DFT results

Formula & Symmetry & System & Functional & Cell volume per atom [A^3/atom] & experiment \\
\hline
NbMo3Se8 & Pmm2 & (001) in-plane biaxial strain of -1.5% & PBE+D3(BJ) & 19.5 & - \\
B3N2P & P3m1 & - & r²SCAN & 7.7 & - \\
Nb (niobium metal) & - & - & r²SCAN & 18.0 & volume 18.07 Å³/atom (diffraction) \\
ordered Sn0.25Si0.75C & Cm & - & GFN1-xTB (tight binding) & 11.7 & - \\